Simulation summary

hybrid DFT (HSE06) gives a neutral missing K atom (12-fold site) in K₃NiO₂ (P4₂/mnm) (24-atom simulation cell) (remark: doubtful) a computed widest gap near the Fermi level of 1.289 eV.
TPSSh gives berndtite (stannic sulfide) (P3̄m1) a computed widest gap near the Fermi level of 2.164 eV and a computed gap between filled and empty levels of 2.164 eV. In experiments on it, the band gap is 2.28 eV (single crystal, p-type, halogen-free vapor transport, 5% excess sulfur).
DD-r2SCANH predicts that a neutral Ba vacancy in BaTeI (C2/m) (30-atom cell) has a computed widest gap near the Fermi level of 2.658 eV and a computed gap between filled and empty levels of 2.658 eV.
PBEsol+D3 predicts that a neutral missing As atom (next to 3 Al and 1 Ga) in GaAl₃PAs₃ (P3m1) (32-atom simulation cell) (remark: doubtful: the moment doesn't fit the electron count, so bands are partly filled on this k-mesh) has a computed widest gap near the Fermi level of 0.309 eV and a computed gap between filled and empty levels of 0.000 eV.
RS-DDH gives MgTe (F-43m) a computed widest gap near the Fermi level of 3.648 eV and a computed gap between filled and empty levels of 3.648 eV. Experiment gives MgTe (F-43m) a band gap of 3.6 eV.
hybrid DFT (HSE06) predicts that a neutral missing Sb atom in In₅Ga₃P₆Sb₂ (Fmm2) (32-atom simulation cell) (remark: doubtful: the run may have ended in a false, metastable or unconverged electronic or spin state) has a computed widest gap near the Fermi level of 0.784 eV, a net spin moment of the cell of 0.000 μB and a largest spin moment on one atom of 0.000 μB.
PBEsol+D3 predicts that Ge replacing Si in high-pressure clinoenstatite (magnesium metasilicate) (C2/c) (1 out of 12) has a computed widest gap near the Fermi level of 4.351 eV and a computed gap between filled and empty levels of 4.351 eV. Experiment gives undoped MgSiO3 (enstatite, Pbca) a band gap of 8.8 eV (300 K, normal-incidence specular reflectance).
hybrid DFT (HSE06) gives Fe replacing Ge in α-germanium(II) telluride (R3m) (3.7% Fe substitution) (remark: doubtful: the k-points may have missed a band edge, or a crossing of bands) a computed widest gap near the Fermi level of 1.165 eV and a computed gap between filled and empty levels of 1.165 eV. Experiment gives undoped GeTe (distorted rock salt, R3m) a band gap of 0.6 eV.